{"formula": "Ni2HfSi2", "sg": "#139", "case": "biaxially strained by +2% in the (001) plane", "xc": "r²SCAN", "density of states within about 0.2 eV of the Fermi level [states/eV per atom]": 0.456, "energy relative to the unstrained cell [meV/atom]": 7.236, "mean in-plane stress, positive in tension [GPa]": 4.312}
{"formula": "AuRb", "sg": "#221", "case": "biaxially strained by -3% in the (001) plane", "xc": "GGA-PBEsol", "density [g/cm³]": 7.404, "mean distance to the nearest neighbour [Å]": 3.455, "shortest distance from Rb to its first shell of neighbours [Å]": 3.455, "longest distance from Rb to its first shell of neighbours [Å]": 3.455, "strain normal to the (001) plane [%]": 3.210, "lab value": "unstrained AuRb (CsCl type, Pm-3m): density 6.78 g/cm³"}
{"formula": "TlBPAs", "sg": "#160", "case": "biaxially strained by -2% in the (11-20) plane", "xc": "GGA-PBEsol", "density of states at the Fermi level [states/eV per atom]": 0.124, "energy relative to the unstrained cell [meV/atom]": 7.176, "mean in-plane stress, positive in tension [GPa]": -3.058}
{"formula": "ordered Ge0.25Si0.75", "sg": "#160", "case": "pressurized to 1.5 GPa", "xc": "optB86b-vdW", "calculated band gap [eV]": 0.53}
{"formula": "ordered Mg0.5Zn0.5O", "sg": "#156", "case": "P3m1 configuration, 25% heteroatomic pairs", "xc": "GGA-PBE", "density [g/cm³]": 4.113, "mean distance to the nearest neighbour [Å]": 1.996, "lattice constant a [Å]": 3.298, "lattice constant c [Å]": 20.87}
{"formula": "PdNiSi2", "sg": "P4mm", "xc": "PET-MAD-S 1.6 (machine-learned potential)", "volume [Å³/atom]": 12.8}
{"formula": "WS2", "sg": "#194", "case": "biaxially strained by +3% in the (0001) plane", "xc": "DFT-LDA", "volume [Å³/atom]": 17.9, "lab value": "unstrained WS2 (P63/mmc): volume 17.68 Å³/atom (diffraction)"}
{"formula": "Sn2NiCuAg4", "sg": "#25", "xc": "PW91", "remark": "doubtful: it includes the strain energy of another functional's geometry", "energy of formation [eV/atom]": 0.04}
{"formula": "BaSrZr2O6", "sg": "P4/mmm", "case": "-2% biaxial strain in the (001) plane", "xc": "GGA-PBEsol", "remark": "doubtful", "energy relative to the unstrained cell [meV/atom]": 14.89}
{"formula": "Al6CuIr", "sg": "#187", "case": "pressurized to 7.5 GPa", "xc": "MACE-MPA-0 (machine-learned potential)", "volume [Å³/atom]": 14.6}
{"formula": "GaAl2P2As", "sg": "Imm2", "xc": "GGA-PBEsol", "remark": "without LO-TO splitting", "top optical phonon [cm-1]": 433}
{"formula": "InSc2YN4", "sg": "#123", "xc": "GGA-PBE", "energy of formation [eV/atom]": -1.24}